Simulation summary

* AlB2-type lutetium diboride (space group No. 191): revPBE+D3(BJ) bulk modulus 188 GPa
* ZrNb₂C₃ (space group No. 164): r2SCAN meta-GGA density of states within about 0.2 eV of the Fermi level 0.292 states/eV per atom
* ScInN₂ (space group No. 166), +1.2% biaxial strain in the (10-10) plane: r2SCAN meta-GGA theoretical smallest direct gap 2.896 eV
* cubic aluminium antimonide: HSEsol theoretical band gap 1.78 eV; vs experiment: band gap 1.6 eV (zincblende, 0 K)
* Ba2Mg4BiAs3 (space group Cm): PET-OMAD-S (machine-learned potential) formation energy -0.84 eV per atom
* MoRu₂Al (space group No. 123): DFT (PBEsol) (remark: without LO-TO splitting) highest zone-center phonon 330 cm⁻¹
* HfNbC₂ (space group No. 123): DFT (PBE) volume 11.7 Å³ per atom
* Ru₂Ge₃ (space group No. 139): r2SCAN meta-GGA magnetic moment 0.26 μB per atom
* RhNiAl2 (space group P4/mmm): MACE-MPA-0 (machine-learned potential) lowest optical phonon at the zone centre (negative if imaginary) 130.0 cm⁻¹
* zinc-blende gallium monoarsenide, +1.2% uniaxial strain along [110]: HSE06@PBE theoretical smallest direct gap 1.144 eV; vs experiment: unstrained GaAs (F-43m): band gap 1.42 eV (300 K, bulk)
* Al₂AsP (space group No. 115): B3LYP (remark: doubtful: it includes the strain energy of another functional's geometry) energy of mixing from AlP and AlAs in the F-43m structure 9.569 meV/atom
* PbHCl (space group No. 129): DFT (PBEsol) (remark: without LO-TO splitting) highest zone-center phonon 822 cm⁻¹
* TiAgGa₂ (space group No. 123): DFT-LDA density of states within about 0.2 eV of the Fermi level 0.430 states/eV per atom, mean Fermi velocity 4.892 10⁵ m/s
* LaIr₂Si₂ (space group No. 139): DFT (PBE) volume 17.8 Å³ per atom; vs experiment: volume 17.18 Å³/atom (diffraction)
* hcp Cd (space group P63/mmc), +3% shear strain between [0001] and [11-20]: DFT (PBE) density of states within about 0.2 eV of the Fermi level 0.301 states/eV per atom, mean Fermi velocity 11.99 10⁵ m/s, energy relative to the unstrained cell 0.112 meV/atom, shear stress 0.105 GPa
* LuAu2 (space group I4/mmm): DFT (PBEsol) resistivity from phonons at 300 K (in the basal plane) 8.403 μΩ cm, resistivity from phonons at 300 K (along c) 7.226 μΩ cm, electron-phonon coupling constant λ 0.173, electrons' mean free path at 300 K 20.33 nm
* LiAg7 (space group Fm-3m): AM05 bulk modulus 99 GPa
* tetragonal palladium monoxide, at 5 GPa: DFT (PBE) volume 12.6 Å³ per atom; vs experiment: PdO (P42/mmc) at ambient pressure: volume 12.23 Å³/atom (diffraction)
* tetragonal caesium superoxide: r2SCAN meta-GGA volume 23.0 Å³ per atom; vs experiment: volume 24.55 Å³/atom (diffraction)
* TaNbC (space group No. 156): DFT-LDA volume 13.5 Å³ per atom
* zinc-blende GaP (space group F-43m): DFT (PBEsol) mean lattice thermal conductivity at 300 K 101.5 W/(m K), mean lattice thermal conductivity at 300 K with a single isotope of each element 113.2 W/(m K); vs experiment: thermal conductivity 1.09 W/(cm K) (290 K, transient method)
* RuMoN (space group No. 119): PET-OMAD-S (machine-learned potential) formation energy -0.06 eV per atom
* B2 cobalt monoaluminide (space group No. 221): WC volume 11.3 Å³ per atom
* wurtzite aluminium nitride (space group No. 186), +0.5% biaxial strain in the (0001) plane: DFT (PBEsol) elastic constant C33 342.8 GPa, elastic constant C44 112.7 GPa, energy relative to the unstrained cell 0.705 meV/atom, mean in-plane stress, positive in tension 2.215 GPa, Poisson's ratio (Hill average) 0.248, longitudinal speed of sound in a polycrystal 10.48 km/s; vs experiment: unstrained AlN (P63mc): C33 388.5 GPa (single crystal, ultrasonic pulse-echo), longitudinal speed of sound 10400 m/s (single crystal, thickness extensional mode); unstrained AlN (hexagonal, P63mc): Poisson's ratio 0.25 (ceramic); unstrained AlN (wurtzite, P63mc): C44 125 GPa (298 K)
* CdZnS₂ (space group No. 186): DFT (PBEsol) lowest optical phonon at the zone centre (negative if imaginary) 36.58 cm⁻¹, mean lattice thermal conductivity at 300 K 9.647 W/(m K), lattice thermal conductivity across the c axis at 300 K 9.979 W/(m K), lattice thermal conductivity along the c axis at 300 K 8.983 W/(m K), mean lattice thermal conductivity at 300 K with a single isotope of each element 10.15 W/(m K)
* ScAuGe (space group No. 186), -3% biaxial strain in the (0001) plane: r2SCAN meta-GGA energy relative to the unstrained cell 30.52 meV/atom, mean in-plane stress, positive in tension -8.968 GPa
* B1 magnesium monosulfide: DFT (PBEsol) lattice constant a 5.178 Å, density 2.696 g/cm³, mean distance to the nearest neighbour 2.589 Å, shortest distance from Mg to its first shell of neighbours 2.589 Å, longest distance from Mg to its first shell of neighbours 2.589 Å; vs experiment: a = 5.2 Å (298 K, X-ray powder diffraction), density 2.66 g/cm³ (calculated from X-ray cell)
* TiNbC₂ (space group No. 123): DFT (PBEsol) formation energy -0.81 eV per atom
* ZnCS3 (space group R-3c): r2SCAN meta-GGA electron effective mass 0.45 electron masses
* KF (space group Fm-3m), +3% biaxial strain in the (001) plane: DFT (PBEsol) volume 19.6 Å³ per atom; vs experiment: unstrained KF (Fm-3m): volume 19.11 Å³/atom (diffraction)
* NbMoN₂ (space group No. 25), on the lattice of WMoN2: DFT (PBEsol) electron-phonon coupling constant λ 0.475, electrons' mean free path at 300 K 7.276 nm
* antifluorite dilithium selenide, at 3 GPa: GW (G₀W₀@PBE) theoretical smallest direct gap 5.471 eV